Calculated properties

GdNaSe$_2$ (space group R$\bar{3}$m); mBEEF; magnetic moment: 1.75 μB per atom
Hf2FeCoAl8 (space group I4/mmm); AM05; magnetic moment: 0.08 μB per atom
Cd$_2$I$_6$Mn (space group P$\bar{3}$1m), keeping the Ca$_2$MnI$_6$ lattice; DFT-r2SCAN; magnetic moment: 0.56 μB per atom
AlFe$_3$ (space group Fm$\bar{3}$m); LAK; magnetic moment: 2.02 μB per atom; vs observed: saturation moment per atom 1.3 μB
MoSSe$_3$V (space group P3m1), keeping the TaMoSSe$_3$ lattice; rVV10; magnetic moment: 0.16 μB per atom
AlCoCuZn (space group Cmm2); r²SCAN+rVV10; magnetic moment: 0.18 μB per atom
CoLa$_6$O$_{12}$ (space group R$\bar{3}$); DFT-r2SCAN; magnetic moment: 0.16 μB per atom
FeIn (space group Pm$\bar{3}$m); DFT-r2SCAN; magnetic moment: 1.24 μB per atom
Au$_2$InNi (space group P4/mmm), keeping the PdAu$_2$In lattice; DFT-HSE06; magnetic moment: 0.07 μB per atom
Fe3GaAl2 (space group P4/mmm), -3.6% biaxial strain in the (001) plane; v2-sregTM; magnetic moment: 0.37 μB per atom
Re2CoZn (space group P4mm); DFT-PBEsol; magnetic moment: 0.17 μB per atom
Ba$_2$CoI$_6$ (space group C2/m); rVV10; magnetic moment: 0.33 μB per atom
FePtNi (space group I4mm), +2.4% biaxial strain in the (110) plane; DFT (LDA); magnetic moment: 1.18 μB per atom
MnPd$_5$ (space group P$\bar{6}$2m), [1$\bar{1}$00], [11$\bar{2}$0] shear strain component = +2.25%; HISS (remark: not the ground state); magnetic moment: 0.97 μB per atom
FeO$_7$P$_2$Zn (space group P1); GAM; magnetic moment: 0.36 μB per atom
Ni$_8$Sn (space group I4/mmm), +1.5% (001) biaxial strain; DFT-PBEsol; magnetic moment: 0.27 μB per atom
Mn$_2$P$_2$Sr (space group P$\bar{3}$m1), keeping the CaMn$_2$P$_2$ lattice; PBEsol+U+SOC; magnetic moment: 0.63 μB per atom
BiLaMnO$_6$ (space group P312); DFT (LDA) (remark: not the ground state); magnetic moment: 0.33 μB per atom
Mn2CoAl3 (space group P4/mmm); r²SCAN+SOC; magnetic moment: 0.87 μB per atom
Heusler Co$_2$FeSn (space group Fm$\bar{3}$m); DFT-HSE06; magnetic moment: 1.50 μB per atom; vs observed: Co2FeSn (Fm-3m): saturation moment per atom 1.295 μB (film, 5 K, magnetometry)
CeRbS$_2$ (space group R$\bar{3}$m), +1.2% axial strain in the [1$\bar{1}$00] direction; DFT-PBEsol; magnetic moment: 0.25 μB per atom
CoCuPt$_2$ (space group Pmmm); DFT-PBEsol; magnetic moment: 0.66 μB per atom
MnNaSb (space group P4/nmm); DFT-r2SCAN; magnetic moment: 0.00 μB per atom
Co$_2$PdPt$_5$ (space group I4/mmm), -1.2% axial strain in the [001] direction; DFT-r2SCAN; magnetic moment: 0.77 μB per atom